DFT results

B1 LaTe(001) surface, 9.7-Å-thick slab; DFT-PBE; vacuum work function: 2.68 eV
CSi(11-20) surface (P3m1), 4.6-Å-thick slab; optB88-vdW; vacuum work function: 5.11 eV; vs experiment: CSi (phase not stated): work function = 3.5 eV (thermionic emission)
LiAlBr4 (Cmmm), (100) surface, 4.2 Å film; DFT-PBEsol; vacuum work function: 5.96 eV
Pd4GeSi (C2/m), (100) surface, 13.2 Å film; DFT-PBEsol; vacuum work function: 4.61 eV
Bi4Ni3(001) surface (C2/m), 5.4-Å-thick slab; r2SCAN+rVV10; vacuum work function: 4.03 eV
CdIn(110) surface (P4/nmm), 4.5-Å-thick slab; PBE+D3; vacuum work function: 4.12 eV
CrMnTe2(11-20) surface (R3m), 4.4-Å-thick slab; DFT-PBEsol; vacuum work function: 4.65 eV
PdIn2, (010) film, about 7 Å thick ({100} on the underlying tetragonal axes), with Ga for the outermost In; DFT (r2SCAN); vacuum work function: 4.54 eV
Fe3Ni2(110) surface (C2/m), 11.2-Å-thick slab; DFT-PBEsol; vacuum work function: 4.78 eV
PtPdAuIn (Pmm2), (110) surface, 9.5 Å film; DFT-PBE; vacuum work function: 4.82 eV
Li3N-type NNa3(11-20) surface, 4.4-Å-thick slab; AM05 (remark: doubtful); vacuum work function: 1.48 eV
AlCoRhTi(110) surface (P4mm), 6.4-Å-thick slab; DFT-PBE; vacuum work function: 4.64 eV
PSnSr(100) surface (P4/nmm), 10.8-Å-thick slab; DFT-PBEsol; vacuum work function: 3.56 eV
beta-AgMgSb(100) surface, 8.9-Å-thick slab; DFT-PBE; vacuum work function: 3.74 eV
FeNiP4(110) surface (P2/m), 10.0-Å-thick slab; DFT-PBEsol (remark: doubtful); vacuum work function: 5.12 eV
AlAsNi2(010) surface (Pmc2_1), 11.4-Å-thick slab; DFT-PBE; vacuum work function: 4.66 eV
O4PtRh(010) surface (Cmmm), 12.8-Å-thick slab; DFT-PBEsol; vacuum work function: 6.63 eV
C, P substituting for C in a sheet, 1 in 54; DFT-PBE (remark: doubtful); vacuum work function: 4.27 eV
AgCd (Pm-3m), (110) surface, 11.7 Å film; r2SCAN+D3(BJ); vacuum work function: 4.46 eV
ordered Ca0.75Sr0.25(111) surface (Pm-3m), 12.9-Å-thick slab; DFT (LDA); vacuum work function: 1.66 eV
BaGePt(001) surface (P2_13), 6.8-Å-thick slab; DFT-PBE; vacuum work function: 2.93 eV
ordered Ta0.5Nb0.5N, slab model of the (10-10) surface, ~10 Å thick, outermost N replaced by P; DFT-PBE; vacuum work function: 4.98 eV
AgAl3La(100) surface (I4mm), 13.1-Å-thick slab; r2SCAN+SOC; vacuum work function: 4.00 eV
BiSb3Se4Te2, neutral Sb vacancy (site 1 of 3) in a sheet, 20-atom cell; DFT-PBEsol (remark: doubtful); vacuum work function: 5.78 eV
WN (P63mc), (10-10) surface, 7.5 Å film; DFT-PBE; vacuum work function: 4.33 eV; vs experiment: WN (phase not stated): work function = 5 eV (capacitor top electrode material)
GePdPtSi(100) surface (Pmn2_1), 5.4-Å-thick slab; DFT-PBEsol; vacuum work function: 4.73 eV
BiNb(110) surface (I4_1md), 5.5-Å-thick slab; DFT-PBE; vacuum work function: 4.27 eV
Te2W (Pmn2_1), nanosheet, 2-layer; rev-vdW-DF2; vacuum work function: 4.44 eV; vs experiment: Te2W (Pmn21): work function = 4.9 eV ((001) face, laser ARPES)
WTiO4 (Imm2), (100) surface, 4.0 Å film; DFT-PBE; vacuum work function: 3.70 eV
NTiZr(100) surface (Pmn2_1), 4.8-Å-thick slab; DFT (r2SCAN); vacuum work function: 3.35 eV
CoSn2, slab model of the (101) surface, ~8 Å thick, outermost Sn replaced by Sc; DFT-PBEsol; vacuum work function: 3.86 eV
FeSi-type GeRu(001) surface, 4.8-Å-thick slab; DFT-PBE; vacuum work function: 4.63 eV